Computed values

compound & symmetry & case & theory & remark & result & lab value \\
\hline
cubic Zr-Co compound ZrCo$_{2}$ & No. 227 & (001) plane strained biaxially by +1.5%, remaining dimensions unchanged & r2SCAN & - & near-Fermi-level density of states (DOS, window half-width ≈ 0.2 eV) 1.268 states/eV per atom; strain-induced change in total energy 8.304 meV per atom; ⟨σ$_{∥}$⟩ (tension positive) 6.283 GPa & - \\
orthorhombic lanthanum manganese silicide (LaMnSi$_{2}$) & No. 63 & +1.2% isotropic strain within the (100) plane & PBE & - & near-Fermi-level density of states (DOS, window half-width ≈ 0.2 eV) 0.402 states/eV per atom; spin polarisation of the electronic states near the Fermi level -15.49 %; maximum spin magnetic moment on a single atom 1.990 Bohr magnetons; strain-induced change in total energy 2.915 meV per atom; ⟨σ$_{∥}$⟩ (tension positive) 2.089 GPa & unstrained LaMnSi2 (Cmcm): ordered moment 2.07 μB (for Mn, 2 K, neutron powder diffraction) \\
monoclinic palladium cobalt nickel oxide (PdCo$_{2}$NiO$_{4}$) & No. 10 & -2.25% isotropic strain within the (100) plane & PBE & doubtful & near-Fermi-level density of states (DOS, window half-width ≈ 0.2 eV) 0.264 states/eV per atom & - \\
orthorhombic cadmium tin sulfide (Cd$_{3}$SnS$_{4}$) & No. 65 & cell parameters taken from Cd$_{3}$ZnS$_{4}$ & PBEsol & - & near-Fermi-level density of states (DOS, window half-width ≈ 0.2 eV) 0.144 states/eV per atom & - \\
cubic Ti & No. 229 & - & r2SCAN & - & near-Fermi-level density of states (DOS, window half-width ≈ 0.2 eV) 1.223 states/eV per atom; mean magnitude of the group velocity on the Fermi surface 3.460 10⁵ m/s; spin polarisation of the electronic states near the Fermi level 11.35 %; arithmetic mean of the Voigt and Reuss shear moduli 12.24 GPa; Hill Young's modulus E$_{H}$ 35.31 GPa; stiffness matrix element C11 139.7 GPa & shear modulus 15.3 GPa (β (bcc), 1273 K, average computed from measured single-crystal constants); Ti (α, hcp, P63/mmc): Young's modulus 116 GPa (annealed) \\
tetragonal Ta-Ru-Co compound TaRuCo$_{2}$ & No. 123 & - & LDA & - & near-Fermi-level density of states (DOS, window half-width ≈ 0.2 eV) 1.005 states/eV per atom; mean magnitude of the group velocity on the Fermi surface 3.356 10⁵ m/s & - \\
cubic zinc aluminum silicide (Zn$_{2}$AlSi) & No. 225 & under 12 GPa & LDA & doubtful & near-Fermi-level density of states (DOS, window half-width ≈ 0.2 eV) 0.399 states/eV per atom; mean magnitude of the group velocity on the Fermi surface 10.88 10⁵ m/s & - \\
CsCl-type AuLi & No. 221 & +2.4% shear deformation between [001] and [110] & RPBE & - & near-Fermi-level density of states (DOS, window half-width ≈ 0.2 eV) 0.230 states/eV per atom; mean magnitude of the group velocity on the Fermi surface 11.35 10⁵ m/s; strain-induced change in total energy 0.994 meV per atom; shear stress τ 0.876 GPa & - \\
hexagonal titanium zinc gallium carbide (Ti$_{4}$ZnGaC$_{2}$) & No. 187 & - & PBEsol & - & near-Fermi-level density of states (DOS, window half-width ≈ 0.2 eV) 0.580 states/eV per atom & - \\
orthorhombic Ag-Au-In compound Ag$_{5}$AuIn$_{2}$ & No. 21 & - & PBEsol & doubtful: the k-mesh, or the interpolation on it, may be too coarse & near-Fermi-level density of states (DOS, window half-width ≈ 0.2 eV) 0.300 states/eV per atom & - \\
orthorhombic O$_{2}$SnTeTi & No. 25 & under 5 GPa & PBEsol & - & near-Fermi-level density of states (DOS, window half-width ≈ 0.2 eV) 0.073 states/eV per atom & - \\
monoclinic GeSiW & No. 8 & (001) plane strained biaxially by +2%, remaining dimensions unchanged & PBE & - & near-Fermi-level density of states (DOS, window half-width ≈ 0.2 eV) 0.205 states/eV per atom; strain-induced change in total energy 16.65 meV per atom; ⟨σ$_{∥}$⟩ (tension positive) 8.763 GPa & - \\